DFT results

| Formula | Space group | System | Functional | Remark | Result | experiment |
|---|---|---|---|---|---|---|
| YMoO₃ | Pnma | - | r²SCANh | - | largest local moment 1.56 μB; magnetic polarization J 0.00 T; lowest energy among non-FM spin configurations, referenced to FM -125 meV per magnetic atom | - |
| pyrochlore Mn₂In₂O₇ | - | - | r²SCAN+U | - | mean atomic volume 10.5 Å3/atom | - |
| Cu2CdSiTe2Se2 | Fmm2 | - | r²SCAN | - | ρ 5.63 g/cm^3; energy above the convex hull of competing phases 33 meV/atom; E_coh 3.22 eV per atom | - |
| Ta₂CrB₂ | P4/mbm | (100) facet, non-spin-polarized | r²SCAN | - | surface energy γ 3.99 J m⁻² | - |
| iron carbide | P6₃22 | (101̄0) facet | r²SCAN | - | surface energy γ 2.36 J m⁻² | - |
| cubic SrVO3 | Pm-3m | u: 4.2, j: 0.48, bands: r2scan, kelvin: 600 | r²SCAN+DMFT on the frontier bands at 600 K with U = 4.2 eV and J = 0.48 eV, paramagnetic | - | paramagnetic DMFT energy gap in a low-energy model of the frontier bands 0.0 eV; paramagnetic-state persistent on-site moment (one Cartesian component) from dynamical mean-field theory on the frontier bands 0.3 μB | - |
| ordered Hg₀.₄Cd₀.₄Zn₀.₂Te | I4̄m2 | - | r²SCAN+rVV10 | - | magnetic moment per atom 0.00 μB/atom | - |
| Zn2VO4 | Imma | - | r²SCAN | - | magnetic moment per atom 0.00 μB/atom | - |
| V₃Te₂ | I4/mmm | - | r²SCAN+rVV10 | - | mean atomic volume 19.8 Å3/atom | - |
| BaCrN₂ | Cmce | - | r²SCAN | - | ΔH_f -0.97 eV per atom | - |
| Ti₅VIr₆ | Immm | - | r²SCAN | - | compression modulus 245 GPa | - |
| chromium vanadate | Cmmm | - | r²SCAN+U | - | shear modulus of elasticity 107 GPa; Young's modulus 279 GPa | - |
| PrMn₂Si₂ | I4/mmm | - | r²SCAN | 4f levels left out | calculated VBM–CBM gap 0.00 eV | - |
| Ba2HgS3 | Pnma | - | r²SCAN | - | calculated VBM–CBM gap 1.76 eV | - |
| LiMgAs | P4/nmm | - | r²SCAN+rVV10 | - | relative total energy ΔE of the half-Heusler structure -133 meV/atom | - |
| n = 2 Ruddlesden–Popper Sr₃Ti₂O₇ | - | - | r²SCAN+U+rVV10 | - | ΔH_f -3.43 eV per atom | - |
| ordered Zr₀.₇₅Ti₀.₂₅Fe₂ | R3m | (112̄0) facet | r²SCAN | - | surface energy γ 2.50 J m⁻² | - |
| Ba₃GaO₅ | I4/mcm | - | r²SCAN | - | magnetic moment per atom 0.11 μB/atom | - |
| phosphorus | C2/m | - | r²SCAN | - | electronic dielectric permittivity ε_el (r2SCAN meta-GGA) 4.64 | - |
| molybdenum trifluoride | R3̄c | - | r²SCAN+U | - | mean atomic volume 14.2 Å3/atom | volume 14.10 Å³/atom (diffraction) |
| Ti₁₀Al₃Sb₃ | Fmm2 | (010) facet | r²SCAN | - | surface energy γ 1.79 J m⁻² | - |
| Li₂SrSnTe₄ | I4̄2m | - | G0W0 from HSE06 with spin-orbit coupling | - | E_inv (G0W0, negative for inverted bands) 2.17 eV; class margin from G₀W₀ quasiparticle energies 2.17 eV | - |
| LaRu₂Ge₂ | I4/mmm | - | r²SCAN+DMFT at 600 K with a fixed double counting | - | magnetic-ion share of the DMFT DOS at the gap edge where that share is smaller (0 if gapless or if a wide band sets the gap) 0.00 % | - |
| LiBeAs | P4/nmm | - | r²SCAN | - | mean atomic volume 14.5 Å3/atom | volume 14.57 Å³/atom (diffraction) |